- ordered Sc0.5In0.5N [R-3m], at 15 GPa: DSH calculated smallest direct gap 4.271 eV
- Ag2Ni3Ba [P6/mmm], in the BaPt3Ag2 lattice: TM net moment 0.12 μB per atom
- Na2ScInCl6 [R3], on the lattice of Na2ScInBr6: PBEsol lowest optical phonon at the zone centre (negative if imaginary) 32.79 cm⁻¹, mean electronic relative permittivity 3.070, long-wavelength refractive index (mean over directions) 1.752, birefringence (extraordinary less ordinary index) -0.013
- LiCsSe [P-6m2]: PBEsol elastic constant C33 43.29 GPa, elastic constant C44 12.14 GPa, Poisson's ratio (Hill average) 0.243, longitudinal speed of sound in a polycrystal 3.183 km/s, transverse speed of sound in a polycrystal 1.854 km/s, elastic Debye temperature 197.4 K
- SnZr4Sc [Cmmm]: r²SCAN volume 22.9 Å³ per atom
- ScAsO4 [Cmmm]: PBEsol bulk modulus 197 GPa
- Al4NP2Bi [Pmm2]: N12 (remark: doubtful: it relaxed to a cell whose proportions differ from the given one's by over 8%) volume 19.0 Å³ per atom
- Ag3SO4F [P-43m]: r²SCAN lowest optical phonon at the zone centre (negative if imaginary) 28.57 cm⁻¹
- VZrHfN2 [R3m]: HSE06 volume 12.5 Å³ per atom
- In4Pt [Pm-3m]: r2SCAN-L volume 28.5 Å³ per atom
- Cd4SeSPo2 [I-4]: PET-MAD-S 1.6 (machine-learned potential) bulk modulus 43 GPa
- Al3Mo2 [Fdd2]: r²SCAN electron-phonon coupling constant λ 0.562, electrons' mean free path at 300 K 2.429 nm
- Zr2Hf [I4/mmm]: optB86b-vdW density of states within about 0.2 eV of the Fermi level 1.466 states/eV per atom, mean Fermi velocity 3.894 10⁵ m/s
- SnY2CaO6 [R3], ε_biax = +3% in the (10-10) plane: PBEsol energy relative to the unstrained cell 15.28 meV/atom, mean in-plane stress, positive in tension 5.865 GPa
- NaPt2S3 [R-3m]: PBEsol elastic Debye temperature 190.7 K
- ordered GaP0.5As0.5 [P21/m]: GFN1-xTB (tight binding) volume 24.4 Å³ per atom
- Bi2Mn2Ca [P-3m1]: HISS (remark: not the ground state) lowest optical phonon at the zone centre (negative if imaginary) 52.72 cm⁻¹
- In2GeTe [I-42d], ε_biax = +0.8% in the (001) plane: PET-MAD-S 1.6 (machine-learned potential) lowest optical phonon at the zone centre (negative if imaginary) 39.97 cm⁻¹
- NbMg2N3 [Cmcm]: PBEsol mean electronic relative permittivity 6.769, long-wavelength refractive index (mean over directions) 2.602
- Al3Ni2Co [P4/mmm]: WC density of states within about 0.2 eV of the Fermi level 0.480 states/eV per atom
- MgGeO3 [C2/m]: r²SCAN volume 10.8 Å³ per atom [experimental value: MgGeO3 (C2/c): volume = 10.88 Å³/atom (293 K, diffraction)]
- Mg3Cd3Se5Te [P3m1], -2.4% uniaxial strain along [0001]: r²SCAN (remark: without LO-TO splitting) top optical phonon 313 cm⁻¹
- MgCa2F6 [I4/mmm]: r²SCAN density 3.299 g/cm³, mean distance to the nearest neighbour 2.089 Å, lattice constant a 3.794 Å, lattice constant c 15.27 Å, mean distance from the Ca site to its 12 nearest neighbours 2.731 Å
- SnAs2O6F2 [P-3m1]: DD-RSH-CAM calculated band gap 7.10 eV
- SnZn2Ba2As [P-6m2]: PBEsol energy of formation -0.60 eV per atom
- YHfAs [P4/nmm]: HSE06 calculated band gap 0.00 eV
- HfCuYS4 [Imma]: HSE06 calculated band gap 0.99 eV
- Cd5Ag [P-6m2]: r²SCAN resistivity from phonons at 300 K (in the basal plane) 7.114 μΩ cm, resistivity from phonons at 300 K (along c) 6.746 μΩ cm, electron-phonon coupling constant λ 0.283, electrons' mean free path at 300 K 21.84 nm
- FeSi-type RuSi [P213], [110] axis strained uniaxially by +1%: r²SCAN (remark: without LO-TO splitting) top optical phonon 448 cm⁻¹
- ordered MnAl0.5In1.5 [Fmmm]: r²SCAN mean distance from In to its 10 nearest neighbours 3.009 Å
- Zn3Mg3S4Te2 [P3m1]: HSE06 calculated smallest direct gap 1.113 eV, hole mass (harmonic mean over directions) 0.428 m_e
- GaZnAuSr [R3m]: PBEsol (remark: without LO-TO splitting) top optical phonon 194 cm⁻¹